{"compound": "chalcocyanite (copper sulfate)", "method": "r²SCAN+D4", "energy of formation [eV/atom]": -1.3, "observed": "formation enthalpy -771.4 kJ/mol, or -1.333 eV/atom (orthorhombic)"}
{"compound": "barium gadolinium niobate", "space_group": "I4/m, No. 87", "method": "DFT-PBEsol", "static permittivity": 51, "observed": "static permittivity 40 (Hakki-Coleman resonator)"}
{"compound": "Bi4Pb7Se13", "space_group": "C2/m, No. 12", "system": "r2SCAN+rVV10 optimized structure", "method": "r²SCANh", "computed least direct gap [eV]": 1.15, "observed": "band gap 0.29 eV (monoclinic)"}
{"compound": "InTlP2Se6", "space_group": "P-1, No. 2", "method": "r²SCANh", "volume [Å³/atom]": 28, "observed": "volume 26.06 Å³/atom (175 K, diffraction)"}
{"compound": "trinickel boride", "space_group": "Pnma, No. 62", "method": "vdW-DF2", "lattice constant a [Å]": 5.258, "lattice constant b [Å]": 6.816, "lattice constant c [Å]": 4.530, "observed": "a = 5.222, b = 6.617, c = 4.392 Å (polycrystal, 293 K, Guinier powder X-ray diffraction, on the paper's own axes)"}
{"compound": "Mg7Si4O16H2", "space_group": "C2, No. 5", "method": "r²SCAN+D3", "volume [Å³/atom]": 9, "observed": "Mg7Si4O16H2 (Pmma): volume 9.28 Å³/atom (diffraction)"}
{"compound": "neodymium gallate", "space_group": "Pnma, No. 62", "method": "r²SCAN+D3", "lattice constant a [Å]": 5.494, "lattice constant b [Å]": 7.699, "lattice constant c [Å]": 5.422, "observed": "a = 5.495, b = 7.687, c = 5.418 Å (diffraction, on the paper's own axes)"}
{"compound": "tetraindium tritelluride", "space_group": "Pnnm, No. 58", "method": "SCAN", "volume [Å³/atom]": 33, "observed": "volume 31.62 Å³/atom (diffraction)"}
{"compound": "fluorite calcium fluoride", "method": "DFT (LDA)", "static permittivity": 7, "observed": "static permittivity 6.64 (303 K)"}
{"compound": "SrNa2GeS4", "space_group": "R3c, No. 161", "system": "r²SCAN-relaxed geometry", "method": "G0W0@r²SCAN", "computed band gap [eV]": 4.7, "observed": "band gap 3.8 eV (powder, optical absorption edge)"}
{"compound": "Cu3Au-type PbPd3", "method": "RPBE", "lattice constant a [Å]": 4.152, "observed": "a = 4.021 Å (Cu3Au type, alloy in PbPd3 + Pd3Pb2 two-phase field, X-ray diffraction)"}
{"compound": "rock-salt strontium telluride", "space_group": "Fm-3m, No. 225", "method": "r²SCAN+rVV10, at 300 K with vibrations", "volume [Å³/atom]": 38}
{"compound": "rock-salt RbBr", "space_group": "Fm-3m", "method": "DFT-PBE", "energy of formation [eV/atom]": -1.8, "observed": "formation enthalpy -389 kJ/mol (298 K)"}
{"compound": "dysprosium orthoferrite", "space_group": "Pnma, No. 62", "method": "r²SCAN+U", "remark": "in its own antiferromagnetic order; 4f moments left out", "net moment [μB/atom]": 0.0}
{"compound": "strontium metatantalate", "space_group": "Pnma, No. 62", "method": "B3LYP", "energy of formation [eV/atom]": -3.3}
{"compound": "rock-salt strontium selenide", "space_group": "Fm-3m, No. 225", "method": "optB88-vdW", "TO phonon at Γ [cm⁻¹]": 136, "observed": "zone-centre TO phonon 141 cm⁻¹"}